Q: What does PBE+U give for BaFeO₃ in R3m, No. 160?
A: The largest atomic magnetic moment is 3.66 Bohr magnetons, the μ_0M is 0.26 T and the min(E_non-FM) − E_FM is -84 meV per magnetic atom.
When BaFeO3 (cubic perovskite, Pm-3m) is measured, the saturation moment per atom is 0.7 μB (powder, in a saturating field, magnetisation).